First-principles data

When In5P2As3 (Imm2, no. 44) is calculated with PET-OMat-S+D3(BJ) (machine-learned potential), the volume is 27.3 A^3/atom.
When Fe4Co5 (I4/mmm) (on the lattice of Fe4Pd5) is calculated with DFT-r2SCAN, the calculated band-gap energy is 0.00 eV.
When FrTl2NbS4 (I-42m, no. 121) (+0.8% uniaxial strain along [110]) is calculated with DFT-r2SCAN (remark: without LO-TO splitting), the ω_max(Γ) is 418 cm-1.
When NbMo2Si6 (C222, no. 21) (-2% biaxial strain in the (001) plane) is calculated with SevenNet-0 (machine-learned potential) (remark: without LO-TO splitting), the ω_max(Γ) is 361 cm-1.
When TaCo (Pm-3m, no. 221) is calculated with TPSS (remark: not the ground state), the calculated band-gap energy is 0.00 eV.
When InGa2NAs2 (Imm2) (+3.38% shear strain between [100] and [001]) is calculated with r2SCAN+SOC, the calculated band-gap energy is 0.00 eV.
When stannite Cu2HgGeTe4 (I-42m) is calculated with DFT-r2SCAN (remark: doubtful: differences from other cells or methods may come from unequal k-meshes, smearings or other settings), the lowest zone-centre optic mode frequency (negative when imaginary) is 36.30 cm-1.
When ditantalum pentoxide (Cmmm, no. 65) (+1.6% biaxial strain in the (010) plane) is calculated with DFT-r2SCAN (remark: without LO-TO splitting), the ω_max(Γ) is 855 cm-1.
We ran DD-RSH-CAM on cadmium metavanadate (C2/m, no. 12) and found that its calculated min. direct gap is 5.606 eV.
When PbSiGe6 (I-4) (+2% biaxial strain in the (001) plane) is calculated with TASK, the electronic DOS in a window of about ±0.2 eV centered on the Fermi energy is 0.004 states/eV per atom.
When CoNiZnSi (F-43m, no. 216) is calculated with DFT-PBEsol, the volume is 10.9 A^3/atom.
We ran DFT-r2SCAN on LiScSnPbO6 (R3, no. 146) and found that its formation enthalpy is -2.11 eV per atom.
We ran DFT-r2SCAN on Sc3ZnN (P6_3/m, no. 176) and found that its formation enthalpy is -1.00 eV per atom.
When In2GaAsBi2 (Imm2, no. 44) is calculated with DFT-HSE06 (remark: doubtful: it includes the strain energy of another functional's geometry), the formation enthalpy is -0.12 eV per atom.
We ran DFT-PBEsol on MgTiRhAl (F-43m, no. 216) and found that its hole eff. mass (directional harmonic avg.) is 1.035 mₑ, its polycrystalline shear modulus in the Voigt-Reuss-Hill approximation is 64.37 GPa, its VRH Young's modulus is 167.4 GPa, its elastic tensor component C11 is 181.4 GPa and its elastic tensor component C12 is 118.8 GPa.
We ran DFT-r2SCAN on Al3Au2Zn (P4/mmm, no. 123) and found that its volume is 16.3 A^3/atom.
When TiNiPd2 (P4/mmm, no. 123) (at 9 GPa) is calculated with TM, the electronic DOS in a window of about ±0.2 eV centered on the Fermi energy is 0.434 states/eV per atom and the Fermi velocity averaged over the Fermi surface is 2.296 10⁵ m/s.
We ran DFT-HSE06 on AuBi3O6 (P2/m) and found that its average of the 4 shortest interatomic distances from the Au site is 1.988 Å.
When GeC2N2S2 (P-1, no. 2) (on the lattice of SnC2N2S2) is calculated with DFT-HSE06, the calculated min. direct gap is 2.981 eV.
We ran DFT-PBEsol on AlB2N2P (I-4m2, no. 119) and found that its bulk elastic modulus is 217 GPa.
We ran DFT-HSE06 on TiLiB (Cmcm, no. 63) and found that its lowest zone-centre optic mode frequency (negative when imaginary) is 205.4 cm-1.
We ran DFT-PBEsol on PdIn2 (Fm-3m, no. 225) and found that its lowest zone-centre optic mode frequency (negative when imaginary) is 131.2 cm-1.
When Sr4Zn (I4/mmm) is calculated with PET-OMAD-S (machine-learned potential) (remark: without LO-TO splitting), the ω_max(Γ) is 113 cm-1.
When LaBiRuAlO6 (R3, no. 146) is calculated with r2SCAN+D3(BJ), the magnetic moment is 0.10 Bohr magnetons per atom.
We ran DFT (LDA) on Y2LuInO (P4/mmm, no. 123) and found that its electronic DOS in a window of about ±0.2 eV centered on the Fermi energy is 0.542 states/eV per atom.
When BaPt4Cd (F-43m, no. 216) (-2% biaxial strain in the (001) plane) is calculated with PET-MAD-S 1.6 (machine-learned potential) (remark: without LO-TO splitting), the ω_max(Γ) is 208 cm-1.
When TiCu2Ni2 (I4/mmm, no. 139) is calculated with DFT-PBEsol, the magnetic moment is 0.03 Bohr magnetons per atom.
When beta-cristobalite silicon(IV) oxide (I-42d, no. 122) is calculated with optB88-vdW, the volume is 13.5 A^3/atom. As measured, SiO2 (P3221) has a volume of 12.56 Å³/atom (diffraction).
We ran MS-PBEl on MgFeNi2C (P4/mmm) (-1.5% uniaxial strain along [100], other dimensions held) and found that its calculated band-gap energy is 0.00 eV.
We ran DFT-PBEsol on YTeF (Pnma) (on the lattice of YSeF) and found that its average nearest-neighbor distance is 2.418 Å and its average of the 5 shortest interatomic distances from the Te site is 3.018 Å.
When TiAg2Au (Fmmm, no. 69) is calculated with HSE03 (remark: doubtful), the highest Γ-point phonon frequency of the simulation cell is 207.3 cm-1.
We ran DFT-PBEsol on SrHOBr (P6_3mc, no. 186) and found that its hole eff. mass (directional harmonic avg.) is 1.242 mₑ, its polycrystalline shear modulus in the Voigt-Reuss-Hill approximation is 14.82 GPa, its VRH Young's modulus is 39.21 GPa, its elastic tensor component C11 is 65.15 GPa and its elastic tensor component C12 is 30.27 GPa.